{"formula": "Ga3Al3Co2Ti4", "sg": "I4/mmm", "xc": "HSE", "remark": "doubtful", "volume [Å³ per atom]": 14.5}
{"formula": "FrRbAg2Te2", "sg": "P-3m1", "xc": "r2SCAN+SOC", "volume [Å³ per atom]": 36.8}
{"formula": "β-MoB", "sg": "Cmcm", "case": "-0.8% biaxial strain in the (001) plane", "expt.": "unstrained MoB (I41/amd): volume = 10.23 Å³/atom (diffraction)", "xc": "GGA-PBEsol", "volume [Å³ per atom]": 10.1}
{"formula": "Ti2InN", "sg": "R-3m", "xc": "AM05", "volume [Å³ per atom]": 14.1}
{"formula": "Al2NP", "sg": "P3m1", "xc": "mBEEF", "volume [Å³ per atom]": 14.9}
{"formula": "NiCoLaCa", "sg": "Amm2", "xc": "PET-OMat-S (machine-learned potential)", "volume [Å³ per atom]": 22.3}
{"formula": "Cu2Ni", "sg": "P-3m1", "case": "+1.5% [11-20] uniaxial strain", "xc": "r²SCAN", "volume [Å³ per atom]": 11.1}
{"formula": "B3 MgS", "expt.": "MgS (Fm-3m): volume = 17.61 Å³/atom (diffraction)", "xc": "B3LYP", "volume [Å³ per atom]": 23.1}
{"formula": "Al3InN2As2", "sg": "Cm", "xc": "SCAN+rVV10", "volume [Å³ per atom]": 17.2}
{"formula": "GaInCuAuTe2Se2", "sg": "P1", "xc": "optPBE-vdW", "volume [Å³ per atom]": 28.7}
{"formula": "InAl2PAs2", "sg": "Immm", "xc": "HISS+SOC", "volume [Å³ per atom]": 18.6}
{"formula": "PbSnSeTe", "sg": "P63mc", "xc": "r2SCAN+rVV10", "volume [Å³ per atom]": 37.9}